First-principles data

| compound | symmetry | case | theory | remark | result | observed |
|---|---|---|---|---|---|---|
| cubic ZrIr | Pm-3m, #221 | - | HSE06 | - | E_f -0.90 eV atom⁻¹ | - |
| tetragonal bismuth copper oxyselenide | P4/nmm, #129 | - | PBE+D3 | - | longitudinal wave velocity vl 3.88 km s⁻¹; shear wave velocity 2.01 km s⁻¹; Debye temperature θD 259 K | longitudinal speed of sound 3290 m/s, transverse speed of sound 1900 m/s (298 K), Debye temperature 243 K (polycrystal, from elastic constants, from ultrasonic speeds of sound) |
| Ag2GeS3 | Cmc21 | - | vdW-DF-cx | - | average volume per atom 21.8 Å³/atom | volume 22.06 Å³/atom (diffraction) |
| AlB2-type terbium diboride | - | - | B3LYP | - | average volume per atom 12.5 Å³/atom | volume 12.20 Å³/atom (diffraction) |
| Ca3Al2Si3O12 | Ia-3d | - | PET-OMat, Reuss's bound at 300 K, on a structure that the potential relaxed and DFT didn't | - | bulk modulus B0 146 GPa | bulk modulus 169 GPa (garnet, 298 K, adiabatic) |
| orthorhombic potassium cyanide | Pmmn, #59 | - | rVV10 | - | isotropic shear modulus 6.30 GPa; E_iso 17.1 GPa; Poisson's ratio of a randomly oriented polycrystal 0.356 | - |
| CuCrO2 | R-3m | - | r2SCAN+rVV10 | without LO-TO splitting | highest Γ-point phonon frequency 707 cm-1 | highest zone-centre phonon 703 cm⁻¹ (3-layer polytype, powder, Raman) |
| cubic PrRu4P12 | Im-3, #204 | - | PBEsol | 4f moments left out | net magnetic moment μ 0.00 μ_B/atom | - |
| CsCl-type TiFe | - | - | PET-OMat (a learned potential that was trained on PBE), at its own relaxed structure and not DFT's | - | E_f -0.42 eV atom⁻¹ | formation enthalpy -45 kJ/mol, or -0.233 eV per atom (at 298 K, by solution calorimetry) |
| orthorhombic Ba3Dy2P4S16 | Pbcn, #60 | - | BLYP | - | average volume per atom 27.9 Å³/atom | volume 24.72 Å³/atom (293 K, diffraction) |
| hexagonal ScOs2 | P63/mmc, #194 | - | MACE-MPA-0 (a learned potential that was trained on PBE), at its own relaxed structure and not DFT's | - | E_f -0.39 eV atom⁻¹ | - |
| CsCl-type LuPd | Pm-3m, #221 | - | HSE06+D3 | - | average volume per atom 19.3 Å³/atom | volume 19.91 Å³/atom (diffraction) |
| cubic potassium fluoride | Fm-3m, #225 | structure from r2SCAN relaxation | diffusion Monte Carlo | - | cohesion energy 3.81 eV atom⁻¹ | cohesive energy 175.8 kcal/mol (experimental atomization energy per formula unit) |
| chalcopyrite copper gallium sulfide | - | - | optB86b-vdW | - | E_f -0.62 eV atom⁻¹ | - |
| olivine-type Mg2GeSe4 | - | - | rev-vdW-DF2 | - | average volume per atom 24.1 Å³/atom | - |
| gadolinium orthoferrite (GdFeO3) | - | - | HSE06 | - | elastic constant C33 310 GPa; elastic constant C44 93.9 GPa; elastic constant C66 118 GPa | - |
| hexagonal LaCu2 | P6/mmm, #191 | - | HSE06+D3 | - | cell parameter a 4.306 Å; length of lattice vector c 3.645 Å | a = 4.345, c = 3.819 Å (diffraction) |
| orthorhombic Fe3Al2Si4 | Cmcm, #63 | - | PET-OMATPES (a learned potential that was trained on r2SCAN), at its own relaxed structure and not DFT's | - | E_f -0.24 eV atom⁻¹ | - |
| Hg3AsS4Br | P63mc | - | r²SCAN | - | average volume per atom 26.1 Å³/atom | - |
| CeSi | Pnma | - | PBE | - | E_f -0.65 eV atom⁻¹ | - |
| ZnB12O14(OH)10 | P21/c | on the r2SCAN+rVV10 structure | PBE0 | - | theoretical min. direct gap 8.70 eV | - |
| orthorhombic YNiSi3 | Cmmm, #65 | - | r2SCANh | - | E_f -0.73 eV atom⁻¹ | - |
| hexagonal germanium dioxide | - | - | HSEsol | - | theoretical energy band gap 5.56 eV | band gap 6.6 eV (hexagonal, quartz type) |
| C15 ZrCr2 | - | - | PBE+D3 | - | isotropic shear modulus 57.7 GPa; E_iso 157 GPa; Poisson's ratio of a randomly oriented polycrystal 0.363; elastic constant C11 263 GPa; elastic constant C12 156 GPa; elastic constant C13 156 GPa | - |